Simulation summary

Task: estimate the SOGGA result for rhombohedral Al4PAs2Sb in R3m.
Answer: energy of formation -0.26 eV/atom

Task: estimate the vdW-DF3-opt2 result for AgPS3 in Immm.
Answer: volume 22.9 Å³/atom
Experimentally, AgPS3 (C2/m) has a volume of 21.13 Å³/atom (diffraction).

Task: estimate the DFT (PBEsol) result for tetragonal V2Ru3Zn in P4/mmm.
Answer: density of states within about 0.2 eV of the Fermi level 0.648 states/eV per atom, shear modulus (Hill average) 108.4 GPa, Young's modulus (Hill average) 283.4 GPa, elastic constant C11 383.4 GPa, elastic constant C12 200.1 GPa and elastic constant C13 172.8 GPa

Q: What does rev-vdW-DF2 give for orthorhombic YGe3 in Cmcm (+2.4% biaxial strain in the (010) plane)?
A: The density of states within about 0.2 eV of the Fermi level is 0.374 states/eV per atom, the energy relative to the unstrained cell is 10.61 meV/atom and the mean in-plane stress, positive in tension is 3.127 GPa.

Q: What does PET-MAD-S 1.6 (machine-learned potential) give for orthorhombic Co4ZrTaSi4 in Cmmm (+1.6% biaxial strain in the (001) plane, other dimensions held)?
A: The energy relative to the unstrained cell is 9.704 meV/atom and the mean in-plane stress, positive in tension is 7.240 GPa.

Task: estimate the r2SCAN meta-GGA result for orthorhombic BaCaZnSb2 in Cmc21.
Answer: energy of formation -1.05 eV/atom

Task: estimate the DFT (PBEsol) result for monoclinic LuCuSe2 in C2/m (remark: without LO-TO splitting).
Answer: top optical phonon 213 cm-1

Task: estimate the MS1 result for Ca2IrH5 in I4mm.
Answer: calculated smallest direct gap 1.051 eV

Task: estimate the HSE06 hybrid DFT result for orthorhombic TaNbMn in Imma (remark: doubtful).
Answer: volume 16.9 Å³/atom

Task: estimate the HSE06 hybrid DFT result for monoclinic InAlGa2O6 in Cm.
Answer: calculated smallest direct gap 4.160 eV

Q: What does DFT (PBEsol) give for Rb2PbI4 in C2/m?
A: The hole mass (harmonic mean over directions) is 1.222 m_e, the shear modulus (Hill average) is 6.27 GPa, the Young's modulus (Hill average) is 16.06 GPa, the Poisson's ratio (Hill average) is 0.280 and the longitudinal speed of sound in a polycrystal is 2.068 km/s.

Task: estimate the mBEEF result for rhombohedral ScBi3Se6 in R3m.
Answer: hole mass (harmonic mean over directions) 0.484 m_e

Task: estimate the DFT (PBEsol) result for hexagonal RbIrTe2 in P63/mmc (remark: doubtful: two programs disagree under PBEsol).
Answer: energy of formation -0.49 eV/atom

Q: What does r²SCAN+rVV10 give for γ-GeTe in Pnma (+1% biaxial strain in the (001) plane)?
A: The longest distance from Te to its first shell of neighbours is 3.276 Å and the strain normal to the (001) plane is -0.365 %.

Task: estimate the r²SCAN+rVV10 result for monoclinic LaCN2Br in P21/m.
Answer: volume 16.8 Å³/atom

Q: What does r2SCAN meta-GGA give for monoclinic ordered Sn0.75Ge0.25Se in Pm (-2.25% uniaxial strain along [010], other dimensions held)?
A: The calculated smallest direct gap is 1.039 eV.

Task: estimate the PET-MAD-S 1.6+D3(BJ) (machine-learned potential) result for tetragonal Sr2SH2 in I4/mmm.
Answer: shear modulus (Hill average) 30.81 GPa, Young's modulus (Hill average) 76.92 GPa, elastic constant C11 131.8 GPa, elastic constant C12 6.86 GPa, elastic constant C13 18.83 GPa and elastic constant C33 106.5 GPa

Task: estimate the DFT (PBEsol) result for trigonal BaSrSeSO8 in P3m1.
Answer: calculated smallest direct gap 4.097 eV

Task: estimate the rev-vdW-DF2 result for tetragonal magnesium acetylide in P42/mnm.
Answer: calculated band gap 2.52 eV

Task: estimate the HSE06 hybrid DFT result for cubic Zr6AuSn in Pm-3.
Answer: energy of formation -0.39 eV/atom

Q: What does r²SCAN+D4 give for orthorhombic K2MgBrClI2 in Immm?
A: The hole mass (harmonic mean over directions) is 1.147 m_e.

Q: What does r²SCAN+SOC give for CaZn2Si in R-3m?
A: The volume is 19.9 Å³/atom.

Task: estimate the LAK result for monoclinic Sc3H2FBr3I3 in Cm (remark: doubtful: it includes the strain energy of another functional's geometry).
Answer: energy of formation -1.74 eV/atom

Task: estimate the TM result for tetragonal NbMoPd in P4/nmm.
Answer: volume 16.0 Å³/atom